## ilmenite nickel titanate (R-3)
RPBE results
volume: 10.6 A^3/atom
measured: volume 10.08 Å³/atom (diffraction)

## RbBiGeS4 (P21/c), on the r2SCAN+rVV10 structure
HISS results
calculated minimum direct energy gap: 3.04 eV

## palladium hydride (PdH) (Fm-3m)
B3LYP results
formation energy per atom: 0.01 eV/atom

## FeB-type manganese monoboride
vdW-DF3-opt2 results
Mn spin magnetic moment m_s: 1.76 Bohr magnetons

## zirconium tetrachloride (ZrCl4) (P2/c)
HSE results
calculated E_gap: 5.11 eV

## Cd2SiO4 (Fddd)
revTPSS results
volume: 12.6 A^3/atom

## corundum-type titanium(III) oxide
rev-vdW-DF2 results
Ti spin magnetic moment m_s: 0.00 Bohr magnetons

## YAG (YAG) (Ia-3d)
r²SCAN results
a: 12.011 Å
measured: a = 12.01 Å (garnet, 298 K)

## B19 TiPt (Pmma)
r2SCAN0 results
volume: 15.2 A^3/atom
measured: TiPt (Pm-3m): volume 16.26 Å³/atom (diffraction)

## AuTeI (P2_1/c), on the r2SCAN+rVV10 structure
HSE results
calculated E_gap: 1.39 eV
measured: optical gap 0.9 eV (approximate value, spectral reflectance)

## cubic boron arsenide (F-43m)
PBE0 results
formation energy per atom: -0.11 eV/atom

## Pt (Fm-3m)
OFR2 results
Pt spin magnetic moment m_s: 0.00 Bohr magnetons

## alpha-AgGaO2 (R-3m)
rev-vdW-DF2 results
polycrystalline shear modulus G: 47.1 GPa
orientation-averaged Young's modulus: 127 GPa
isotropic transverse contraction ratio: 0.354
elastic constant C11: 233 GPa
elastic constant C12: 84.0 GPa
elastic constant C13: 74.0 GPa

## chalcopyrite zinc tin arsenide
rVV10 results
longitudinal elastic wave velocity: 4.17 km/s
shear sound velocity: 2.35 km/s
Debye characteristic temperature: 258 K
measured: transverse speed of sound 2.49 km/s, Debye temperature 271 K (chalcopyrite)

## chalcopyrite silver gallium selenide (I-42d)
rVV10 results
formation energy per atom: -0.40 eV/atom
measured: formation enthalpy -239.4 kJ/mol (298 K, EMF)

## orthorhombic dicalcium germanide
GGA-PBEsol results
a: 7.504 Å
unit-cell edge length b: 4.806 Å
lattice constant c: 8.943 Å
measured: a = 7.734, b = 4.834, c = 9.069 Å (diffraction, on the paper's own axes)

## Cs2Hg3I8 (Cm), on the r2SCAN+rVV10 structure
HSE results
remark: it relaxed far from the starting structure
calculated E_gap: 2.61 eV

## calcium carbide (CaC2) (I4/mmm)
PBE+D3 results
calculated E_gap: 1.23 eV

## rock-salt magnesium sulfide
vdW-DF2 results
elastic constant C33: 119 GPa
elastic constant C44: 56.1 GPa
elastic constant C66: 56.1 GPa

## Na3MoO4Cl (P4/nmm), on the r2SCAN structure
CAM-B3LYP results
calculated E_gap: 9.08 eV

## CrB-type PtZr
HSE06+D3 results
a: 3.315 Å
unit-cell edge length b: 10.273 Å
lattice constant c: 4.260 Å

## tetragonal bismuth oxyiodide
r2SCANh results
remark: without LO-TO splitting
highest-frequency Γ mode without LO–TO splitting: 461 1/cm

## rock-salt cobalt(II) oxide, on the r2SCAN+U structure
r2SCAN+U with independent particles and r2SCAN+U's gap, where absorption reaches 1 per μm results
remark: by direct transitions alone, 0.47 eV above the indirect gap
calculated optical bandgap: 3.14 eV

## orthorhombic silver chromate
revTPSS results
volume: 13.6 A^3/atom
measured: volume 13.99 Å³/atom (diffraction)